{"compound": "trigonal InGa5P6", "space_group": "No. 156", "method": "r2SCAN", "lattice parameter a [Å]": 3.893, "c-axis lattice parameter [Å]": 19.32, "crystal density [g/cm3]": 4.251, "average nearest-neighbor distance ⟨dNN⟩ [Å]": 2.377}
{"compound": "orthorhombic ordered Mg0.5Cd0.5Te", "space_group": "No. 31", "method": "r2SCAN", "lattice parameter a [Å]": 4.612, "b [Å]": 7.953, "c-axis lattice parameter [Å]": 7.534, "crystal density [g/cm3]": 4.711, "average nearest-neighbor distance ⟨dNN⟩ [Å]": 2.808}
{"compound": "RbYS2", "space_group": "R-3m", "system": "at 2 GPa", "method": "PBEsol", "lattice parameter a [Å]": 3.967, "c-axis lattice parameter [Å]": 22.38, "crystal density [g/cm3]": 3.897, "average nearest-neighbor distance ⟨dNN⟩ [Å]": 2.845, "minimum first-shell distance around S [Å]": 2.720, "distance from S to its farthest first-shell neighbor [Å]": 2.720, "expt.": "RbYS2 (R-3m) at ambient pressure: a = 4.044 Å (X-ray diffraction)"}
{"compound": "monoclinic Ca2Ti2SnO8", "space_group": "No. 12", "method": "HSE06", "lattice parameter a [Å]": 11.27, "b [Å]": 6.084, "c-axis lattice parameter [Å]": 5.231, "crystal density [g/cm3]": 4.199, "average nearest-neighbor distance ⟨dNN⟩ [Å]": 2.005, "angle β between the conventional lattice vectors a and c [degrees]": 111.3}
{"compound": "α-ZnP2", "space_group": "P43212", "system": "+3% biaxial strain in the (001) plane", "method": "r2SCAN", "lattice parameter a [Å]": 5.211, "c-axis lattice parameter [Å]": 18.04, "crystal density [g/cm3]": 3.453, "average nearest-neighbor distance ⟨dNN⟩ [Å]": 2.247, "minimum first-shell distance around P [Å]": 2.188, "distance from P to its farthest first-shell neighbor [Å]": 2.440, "expt.": "unstrained ZnP2 (P43212): a = 5.059, c = 18.506 Å; unstrained ZnP2 (tetragonal, P41212): density = 3.51 g/cm³"}
{"compound": "ZrGeSb", "space_group": "P4/nmm", "method": "r2SCAN", "lattice parameter a [Å]": 3.824, "c-axis lattice parameter [Å]": 8.696, "crystal density [g/cm3]": 7.460, "average nearest-neighbor distance ⟨dNN⟩ [Å]": 2.853, "minimum first-shell distance around Ge [Å]": 2.704, "distance from Ge to its farthest first-shell neighbor [Å]": 2.892}
{"compound": "tetragonal FePdAl2", "space_group": "No. 123", "method": "r2SCAN", "lattice parameter a [Å]": 2.937, "c-axis lattice parameter [Å]": 5.893, "crystal density [g/cm3]": 7.065, "average nearest-neighbor distance ⟨dNN⟩ [Å]": 2.503}
{"compound": "triclinic Mg3Hf4Zr2", "space_group": "No. 2", "system": "at 2 GPa", "method": "r2SCAN", "lattice parameter a [Å]": 5.512, "b [Å]": 5.514, "c-axis lattice parameter [Å]": 7.844, "crystal density [g/cm3]": 8.013, "average nearest-neighbor distance ⟨dNN⟩ [Å]": 3.069, "minimum first-shell distance around Mg [Å]": 3.171}
{"compound": "triclinic GaSeH", "space_group": "No. 1", "method": "rVV10", "lattice parameter a [Å]": 3.838, "b [Å]": 3.840, "c-axis lattice parameter [Å]": 10.16, "crystal density [g/cm3]": 3.834, "average nearest-neighbor distance ⟨dNN⟩ [Å]": 1.911}
{"compound": "wurtzite ZnS", "system": "at 4 GPa", "method": "r2SCAN", "lattice parameter a [Å]": 3.745, "c-axis lattice parameter [Å]": 6.157, "crystal density [g/cm3]": 4.327, "average nearest-neighbor distance ⟨dNN⟩ [Å]": 2.298, "minimum first-shell distance around S [Å]": 2.298, "distance from S to its farthest first-shell neighbor [Å]": 2.299, "expt.": "ZnS (hexagonal, P63mc) at ambient pressure: a = 3.814, c = 6.258 Å; ZnS (wurtzite 2H, P63mc) at ambient pressure: density = 4.09 g/cm³ (X-ray density)"}
{"compound": "Cu2CrS4", "space_group": "I-42m", "method": "r2SCAN+rVV10", "lattice parameter a [Å]": 5.217, "c-axis lattice parameter [Å]": 9.946, "crystal density [g/cm3]": 3.771, "average nearest-neighbor distance ⟨dNN⟩ [Å]": 2.161, "minimum first-shell distance around S [Å]": 2.125, "distance from S to its farthest first-shell neighbor [Å]": 2.250}
{"compound": "tetragonal GaAlPSb", "space_group": "No. 115", "system": "at 6 GPa", "method": "r2SCAN", "lattice parameter a [Å]": 4.002, "c-axis lattice parameter [Å]": 11.35, "crystal density [g/cm3]": 4.555, "average nearest-neighbor distance ⟨dNN⟩ [Å]": 2.408, "minimum first-shell distance around Sb [Å]": 2.543, "distance from Sb to its farthest first-shell neighbor [Å]": 2.559}
{"compound": "orthorhombic Y2HfTi3Ir4", "space_group": "No. 21", "method": "r2SCAN", "lattice parameter a [Å]": 6.057, "b [Å]": 10.78, "c-axis lattice parameter [Å]": 6.068, "crystal density [g/cm3]": 10.63, "average nearest-neighbor distance ⟨dNN⟩ [Å]": 2.683, "minimum first-shell distance around Hf [Å]": 2.614}
{"compound": "Ag2ZnSnS4", "space_group": "I-42m", "system": "+1.5% biaxial strain in the (001) plane", "method": "HSE06", "lattice parameter a [Å]": 5.597, "c-axis lattice parameter [Å]": 12.00, "crystal density [g/cm3]": 4.665, "average nearest-neighbor distance ⟨dNN⟩ [Å]": 2.437, "minimum first-shell distance around Ag [Å]": 2.566, "distance from Ag to its farthest first-shell neighbor [Å]": 2.566, "expt.": "unstrained Ag2ZnSnS4 (pirquitasite, I-4): density = 4.822 g/cm³ (X-ray density, natural mineral); unstrained Ag2ZnSnS4 (pirquitasite, stannite type, I-42m): a = 5.786, c = 10.829 Å"}
{"compound": "tetragonal Ca2AuSb", "space_group": "No. 139", "method": "HSE06", "lattice parameter a [Å]": 5.328, "c-axis lattice parameter [Å]": 7.492, "crystal density [g/cm3]": 6.228, "average nearest-neighbor distance ⟨dNN⟩ [Å]": 3.257, "mean bond length at the Ca site for 8-fold coordination [Å]": 3.257}
{"compound": "triclinic ZnTaVO6", "space_group": "No. 1", "method": "PBEsol", "lattice parameter a [Å]": 3.738, "b [Å]": 5.318, "c-axis lattice parameter [Å]": 6.833, "crystal density [g/cm3]": 5.100, "average nearest-neighbor distance ⟨dNN⟩ [Å]": 1.793, "minimum first-shell distance around Zn [Å]": 1.896}
{"compound": "Sc4HfTiIn6", "space_group": "I4/mmm", "method": "r2SCAN", "lattice parameter a [Å]": 4.431, "c-axis lattice parameter [Å]": 26.37, "crystal density [g/cm3]": 7.024, "average nearest-neighbor distance ⟨dNN⟩ [Å]": 3.105}
{"compound": "rhombohedral MoS2", "method": "HSE06+D3", "lattice parameter a [Å]": 3.136, "c-axis lattice parameter [Å]": 18.64, "crystal density [g/cm3]": 5.024, "average nearest-neighbor distance ⟨dNN⟩ [Å]": 2.381, "minimum first-shell distance around S [Å]": 2.381, "distance from S to its farthest first-shell neighbor [Å]": 2.381, "expt.": "a = 3.16, c = 18.33 Å (3R), density = 5.0098 g/cm³ (3R, single crystal)"}
{"compound": "monoclinic HfMoGe4", "space_group": "No. 12", "method": "r2SCAN", "lattice parameter a [Å]": 9.138, "b [Å]": 3.356, "c-axis lattice parameter [Å]": 6.906, "crystal density [g/cm3]": 9.532, "average nearest-neighbor distance ⟨dNN⟩ [Å]": 2.733, "angle β between the conventional lattice vectors a and c [degrees]": 111.6}
{"compound": "orthorhombic BaAu2SnTe4", "space_group": "No. 23", "method": "r2SCAN", "lattice parameter a [Å]": 7.384, "b [Å]": 8.647, "c-axis lattice parameter [Å]": 8.927, "crystal density [g/cm3]": 6.760, "average nearest-neighbor distance ⟨dNN⟩ [Å]": 2.763}
{"compound": "trigonal SrAg2Se2", "space_group": "No. 164", "method": "r2SCAN", "lattice parameter a [Å]": 4.441, "c-axis lattice parameter [Å]": 7.274, "crystal density [g/cm3]": 6.167, "average nearest-neighbor distance ⟨dNN⟩ [Å]": 2.817}
{"compound": "rhombohedral GaAl3P2Bi2", "space_group": "No. 160", "method": "r2SCAN", "lattice parameter a [Å]": 4.178, "c-axis lattice parameter [Å]": 41.17, "crystal density [g/cm3]": 5.048, "average nearest-neighbor distance ⟨dNN⟩ [Å]": 2.490, "minimum first-shell distance around Ga [Å]": 2.500, "distance from Ga to its farthest first-shell neighbor [Å]": 2.733}
{"compound": "hexagonal TaMo2C", "space_group": "No. 194", "method": "r2SCAN", "lattice parameter a [Å]": 3.017, "c-axis lattice parameter [Å]": 14.26, "crystal density [g/cm3]": 11.37, "average nearest-neighbor distance ⟨dNN⟩ [Å]": 2.317}
{"compound": "rhombohedral Mg2Pb3S3Se2", "space_group": "No. 166", "system": "-2% biaxial strain in the (10-10) plane", "method": "HSE06", "lattice parameter a [Å]": 4.093, "c-axis lattice parameter [Å]": 49.63, "crystal density [g/cm3]": 6.526, "average nearest-neighbor distance ⟨dNN⟩ [Å]": 2.778, "minimum first-shell distance around S [Å]": 2.658, "distance from S to its farthest first-shell neighbor [Å]": 2.968}